{"formula": "strontium hydride", "sg": "Fm-3m", "xc": "DFT-PBEsol", "volume per atom [Å3/atom]": 16.2, "experimental value": "SrH2 (Pnma): volume = 14.93 Å³/atom (293 K, diffraction)"}
{"formula": "Ca2OS", "sg": "P4/mmm", "xc": "DFT-PBEsol", "volume per atom [Å3/atom]": 18.4}
{"formula": "BGaP2", "sg": "P-4m2", "case": "(001) biaxial strain, ε = -1%", "xc": "optB88-vdW", "volume per atom [Å3/atom]": 15.7}
{"formula": "vacancy-ordered double perovskite cesium hexabromoplatinate", "sg": "Fm-3m", "xc": "PET-OMat-S (machine-learned potential)", "volume per atom [Å3/atom]": 37.5}
{"formula": "AlB2-type tantalum diboride", "sg": "P6/mmm", "case": "under an applied pressure of 2 GPa", "xc": "DFT-r2SCAN", "volume per atom [Å3/atom]": 9.1, "experimental value": "TaB2 (P6/mmm) at ambient pressure: volume = 8.90 Å³/atom (diffraction)"}
{"formula": "magnesite (magnesium carbonate)", "case": "(10-10) biaxial strain, ε = +1.6%", "xc": "DFT (LDA)", "volume per atom [Å3/atom]": 9.3, "experimental value": "unstrained MgCO3 (R-3c): volume = 9.30 Å³/atom (diffraction)"}
{"formula": "zincblende indium phosphide", "case": "uniaxially strained by +2.4% along [110]", "xc": "Vashishta (force field)", "volume per atom [Å3/atom]": 25.5, "experimental value": "unstrained InP (F-43m): volume = 25.41 Å³/atom (diffraction)"}
{"formula": "MoCo2Al intermetallic", "sg": "P4/mmm", "xc": "DFT (LDA)", "volume per atom [Å3/atom]": 11.5}
{"formula": "B2GaN2P", "sg": "I-4m2", "xc": "AM05", "volume per atom [Å3/atom]": 9.5}
{"formula": "potassium silver bromide KAgBr2", "sg": "P4/mmm", "xc": "PET-OMAD-S (machine-learned potential)", "volume per atom [Å3/atom]": 27.9}
{"formula": "cubic gallium antimonide", "case": "(001) biaxial strain, ε = -1.2%", "xc": "DFT-r2SCAN", "volume per atom [Å3/atom]": 28.5}
{"formula": "TiAl3-type Ga3Ta", "xc": "optB88-vdW", "volume per atom [Å3/atom]": 16.3, "experimental value": "volume = 16.05 Å³/atom (diffraction)"}